BCaIr (space group C2/m) by TASK → density of states within about 0.4 eV of the Fermi level 0.229 states/eV per atom
AlGa₃N₆Sc₂(100) slab (space group C2/m), t_film = 4.5 Å by DFT-r2SCAN → computed band gap 0.46 eV
AuSb (space group R-3m), Bi substituting for Sb, 1 in 14 by DFT-r2SCAN → substitution energy 0.09 eV
Al₂Ba₃Sn₂(100) slab (space group Immm), t_film = 11.4 Å by r2SCAN+SOC (remark: doubtful: it includes the strain energy of another functional's geometry) → surface energy 0.77 J/m2
GeO₈Sn₆ (space group P6₃mc), neutral Ge self-interstitial, 30-atom simulation cell, with respect to the elemental phases by DFT (LDA) (remark: doubtful: it includes the strain energy of another functional's geometry) → formation energy 2.30 eV
Cu₄La₅Zn(101) slab (space group P4/mmm), t_film = 14.1 Å by vdW-DF → work function 2.61 eV
As₃In₅Sb₂ (space group C2/m) by HISS+SOC → density of states within about 0.2 eV of the Fermi level 0.449 states/eV per atom
AuBaGa₂Mg(100) slab (space group Imm2), t_film = 11.1 Å by DFT-r2SCAN → mean distance to the nearest neighbour 2.816 Å, distance between the film's outermost nuclei 9.043 Å, shortest distance between two atoms 2.621 Å
CuPd₄Si₃Sr₂ (space group P-4m2), neutral antisite Cu on the Si sublattice (5-fold site), 30-atom simulation cell, with respect to the elemental phases by DFT-HSE06 (remark: doubtful: it includes the strain energy of another functional's geometry) → formation energy 0.90 eV
FeMn(10-10) slab (space group P-3m1), t_film = 4.2 Å by DFT-PBEsol (remark: doubtful) → density of states within about 0.2 eV of the Fermi level 1.248 states/eV per atom, spin polarisation near the Fermi level -9.37 %, largest spin moment on one atom 2.015 μB
As₈Pd₃Rh (space group R-3) by DFT-PBEsol → volume 17.7 Å³/atom
Ag₂S₃Sb(010) slab (space group Imm2), t_film = 11.8 Å by r2SCAN+SOC (remark: doubtful: the cell's symmetry or starting geometry may have kept it from a lower structure) → computed band gap 0.00 eV
C₂GeInTi₄(11-20) slab (space group P-6m2), t_film = 7.7 Å by r2SCAN+SOC (remark: doubtful: it includes the strain energy of another functional's geometry) → surface energy 2.34 J/m2
Mn3FeB4 (space group Pc) by MACE-MPA-0 (machine-learned potential) → bulk modulus 238 GPa
RbTe (space group P-62m), P at the Te position (site 2 of 2), 1-in-18 replacement by DFT-PBEsol (remark: doubtful: the moment doesn't fit the electron count, so bands are partly filled on this k-mesh) → net spin moment of the cell 1.993 μB, largest spin moment on one atom 0.625 μB
Ba₂O₉SrV₃ (space group P-3m1) by DFT-PBEsol (remark: doubtful: the k-mesh, or the interpolation on it, may be too coarse) → net magnetic moment 0.04 μB/atom
In₁₂MgSn₃ (space group P4/mmm) by BLYP → density of states within about 0.4 eV of the Fermi level 0.450 states/eV per atom
FPRaZn (space group P4/nmm) by SOGGA (remark: doubtful: it includes the strain energy of another functional's geometry) → formation energy -1.79 eV/atom
Ba₂MnO₆U (space group Fm-3m), W at the U position, 1-in-4 replacement by DFT-PBEsol → lattice constant a 8.268 Å, mean distance from the doped site to its 6 nearest neighbours 1.923 Å, change in volume per atom -3.231 %
Al₃Si₂Y₂ (space group C2/m), Hf at the Y position, 1-in-8 replacement by r2SCAN+SOC → density of states within about 0.4 eV of the Fermi level 0.259 states/eV per atom
F₂NP (space group Cmc2₁) by PBEsol+D3(BJ) → computed widest gap near the Fermi level 5.674 eV, computed gap between filled and empty levels 5.674 eV
Al₂BaPt₂ (space group I4/mmm), Pd at the Pt position, with 10% palladium by MS-PBEl → density of states within about 0.4 eV of the Fermi level 0.451 states/eV per atom
In₅Sn₂(001) slab (space group C2/m), t_film = 22.1 Å by DFT-HSE06 (remark: doubtful) → density of states within about 0.2 eV of the Fermi level 0.425 states/eV per atom
Fe₂Ir(001) slab (space group C2/m), t_film = 5.8 Å by PBEsol+DMFT → largest lasting moment of a d shell in the paramagnet 2.576 μB, largest instantaneous moment of a d shell 2.818 μB
CaIrPtSn₄Sr (space group Amm2) by r2SCAN+SOC (remark: doubtful: it includes the strain energy of another functional's geometry) → formation energy -0.68 eV/atom
Ru2Pt3 (space group R-3m) by MACE-MPA-0 (machine-learned potential) → formation energy -0.02 eV/atom
Al₂COSc₆ (space group Fm-3m) by DFT-r2SCAN → density of states within about 0.4 eV of the Fermi level 0.455 states/eV per atom
Ca₂CuNi (space group R3m) by DFT-PBEsol → formation energy -0.09 eV/atom
PtRu₆(10-11) slab (space group R-3m), t_film = 9.3 Å by DFT-PBEsol → surface energy 3.13 J/m2
GeO₂ (space group Ima2), neutral vacancy on the O sublattice (site 2 of 3), 36 atoms per supercell by DFT-HSE06 → computed widest gap near the Fermi level 4.712 eV, computed gap between filled and empty levels 4.712 eV; vs lab value: undoped GeO2 (rutile, P42/mnm): band gap = 4.68 eV (10 K, optical absorption)
CuS₃ScSn (space group Cmc2₁), Cl at the S position (next to 1 Cu, 2 Sc and 1 Sn), with 8.33% chlorine by DFT-HSE06 → computed widest gap near the Fermi level 1.470 eV, computed gap between filled and empty levels 0.000 eV
Zr2Pd2Au (space group Cmcm), (001) surface, 4.9 Å film by DFT-r2SCAN → density of states within about 0.2 eV of the Fermi level 0.709 states/eV per atom